Compound  Symmetry  Case  Functional  Remark  Result  experiment
Cd3HgO4  Pmmm  ε = +3% along [010], all other strain components zero  DFT-r2SCAN  -  average nearest-neighbor distance 2.364 angstrom; shortest center-to-vertex distance in the Hg coordination polyhedron 2.431 angstrom; longest center-to-vertex distance in the Hg coordination polyhedron 2.432 angstrom  -
PdLaSi  P-6m2  -  MACE-MPA-0 (machine-learned potential)  -  compression modulus 73 GPa  -
Zn2SnCdTe4  C2/m  (010) biaxial strain, ε = +1%  PET-OMat-S (machine-learned potential)  without LO-TO splitting  highest Γ-point phonon frequency 136 1/cm  -
NbCuB  P-62m  -  MACE-MPA-0 (machine-learned potential)  -  V/N 11.4 A^3/atom  -
GaAuZr2  Pmmm  -  DFT-r2SCAN  -  V/N 19.1 A^3/atom  -
ThCs2BrCl4I  I4mm  -  DFT-PBEsol  -  ⟨ε∞⟩ 3.058; polarization-averaged long-wavelength refractive index 1.749; double refraction (ne − no) 0.041  -
AlCr5  P4/mmm  -  WC  doubtful  electronic density of states near the Fermi level (within about 0.2 eV) 0.249 states/eV per atom; electron spin polarization in an energy window around EF -43.78 %; largest atomic spin magnetic moment 1.910 μB  -
CuZr4Hf  P4/mmm  -  DFT-r2SCAN  -  frequency of the lowest Γ-point optical mode (negative values denote imaginary frequencies) 65.49 1/cm  -
wurtzite gallium(III) arsenide  P6_3mc  -  PET-OMAD-S (machine-learned potential)  -  V/N 22.7 A^3/atom  GaAs (F-43m): volume 22.59 Å³/atom (diffraction)
NiNb2  I4/mcm  (100) biaxial strain, ε = +0.8%  DFT-r2SCAN  -  frequency of the lowest Γ-point optical mode (negative values denote imaginary frequencies) 86.97 1/cm  -
BaZn2O3  Immm  on the lattice of SrZn2O3  DFT-HSE06  -  calculated Eg^dir 3.798 eV  -
BaAs2Sb  C2/m  -  MACE-MPA-0 (machine-learned potential)  -  E_f -0.58 eV per atom  -
AuNi7  Fm-3m  -  DFT-r2SCAN  -  frequency of the lowest Γ-point optical mode (negative values denote imaginary frequencies) 104.0 1/cm  -
Ga2ZnCu3  P4/mmm  -  PET-OMat-S (machine-learned potential)  -  V/N 13.6 A^3/atom  -
AlGa3BP5  R3m  -  GFN1-xTB (tight binding)  -  V/N 20.2 A^3/atom  -
NbScB2  Amm2  -  DFT-PBEsol  -  resistivity ρ at 300 K 29.7 μΩ cm  -